First-principles data

Q: What does N12 give for gallium niobate (GaNbO4) (space group F-43m, cubic) (uniaxially strained by +0.75% along [110])?
A: The static dielectric constant κ is 4.4.

Q: What does DFT (PBEsol) give for Mg3CdTeS3 (space group R3m) (-1% uniaxial strain along [11-20])?
A: The static dielectric constant κ is 7.9.

Task: estimate the DFT (PBEsol) result for VLi2KSe4 (space group I-42m, tetragonal) (remark: doubtful).
Answer: static dielectric constant κ 12.5

Task: estimate the DFT (PBEsol) result for LaScO3 (space group P-6m2).
Answer: static dielectric constant κ 16.9
Experimentally, LaScO3 (Pnma) has a static permittivity of 30 (298 K).

Task: estimate the DFT (r2SCAN) result for cubic CaSiO3 perovskite (space group Pm-3m).
Answer: static dielectric constant κ 19.9
Experimentally, CaSiO3 (wollastonite, P-1) has a static permittivity of 6.17 (293 K).

Task: estimate the DFT (r2SCAN) result for zinc sulphide (ZnS) (space group P6_3mc, hexagonal) (at p = 2.5 GPa).
Answer: static dielectric constant κ 8.2
In the lab, ZnS (zincblende, F-43m) at ambient pressure shows a static permittivity of 8.1.

Q: What does DFT (PBEsol) give for Al2PBi (space group I-42d, tetragonal) (remark: doubtful)?
A: The static dielectric constant κ is 15.0.

Task: estimate the DFT (PBEsol) result for AlB2N2P (space group I-4m2) (remark: doubtful).
Answer: static dielectric constant κ 11.3

Q: What does r²SCAN+D3(BJ) give for CaSr3Ba2O6 (space group C2/m, monoclinic)?
A: The static dielectric constant κ is 41.9.

Task: estimate the DFT (r2SCAN) result for YCdRbF6 (space group P312, trigonal) (in the RbCdBiF6 lattice).
Answer: static dielectric constant κ 5.8

Q: What does DFT (PBEsol) give for BiSb3O8 (space group C2, monoclinic) (biaxially strained by +3% in the (001) plane)?
A: The static dielectric constant κ is 24.4.

Task: estimate the DFT (PBEsol) result for Ba5Ta4O15 (space group P-3m1) (+3% biaxial strain in the (0001) plane).
Answer: static dielectric constant κ 94.7
In experiments on unstrained Ba5Ta4O15 (P-3m1), the static permittivity is 30.2 (powder, microwave dielectric resonator).

Task: estimate the DFT (r2SCAN) result for AlHI (space group Immm) (remark: doubtful: it relaxed to a cell whose proportions differ from the given one's by over 8%).
Answer: static dielectric constant κ 41.2

Task: estimate the DFT (r2SCAN) result for TlAgI4 (space group I-4, tetragonal) (at p = 3 GPa) (remark: doubtful).
Answer: static dielectric constant κ 9.6

Task: estimate the DFT (PBEsol) result for AlInMgSe4 (space group I-4, tetragonal).
Answer: static dielectric constant κ 9.2

Q: What does DFT (PBEsol) give for MgSrNI (space group P-6m2, hexagonal)?
A: The static dielectric constant κ is 15.5.

Task: estimate the DFT (PBEsol) result for Ga2Al3InN6 (space group Cm, monoclinic).
Answer: static dielectric constant κ 10.1

Task: estimate the DFT (r2SCAN) result for ScYLi2Se4 (space group P2/m, monoclinic).
Answer: static dielectric constant κ 21.1

Task: estimate the DFT (PBEsol) result for antifluorite dimagnesium carbide (biaxially strained by +3% in the (001) plane) (remark: doubtful).
Answer: static dielectric constant κ 19.6

Q: What does DFT (PBEsol) give for ordered K0.5Li0.5BeSb (space group P-3m1, trigonal) (remark: doubtful)?
A: The static dielectric constant κ is 13.6.

Q: What does DFT (r2SCAN) give for magnesium orthovanadate (Mg3V2O8) (space group Cmce, orthorhombic) (biaxially strained by -1% in the (001) plane)?
A: The static dielectric constant κ is 8.7.
Measurements on unstrained Mg3V2O8 (orthorhombic, Cmce) find a static permittivity of 9.1 (ceramic, at microwave frequency).

Task: estimate the DFT (PBEsol) result for magnesium tungsten oxide (MgWO4) (space group I4_1/a, tetragonal).
Answer: static dielectric constant κ 20.1
Experimentally, MgWO4 (P2/c) has a static permittivity of 18 (298 K, eps22 component, 5-500 kHz).

Task: estimate the DFT (PBEsol) result for Cs2Rb2NaAg3S4 (space group Fmm2) (remark: doubtful).
Answer: static dielectric constant κ 12.4

Q: What does DFT (r2SCAN) give for BZO (BaZrO3) (space group I4/mcm, tetragonal) (remark: doubtful)?
A: The static dielectric constant κ is 54.0.
As measured, BaZrO3 (cubic perovskite, Pm-3m) has a static permittivity of 40 (ceramic, 10 K, dielectric spectroscopy).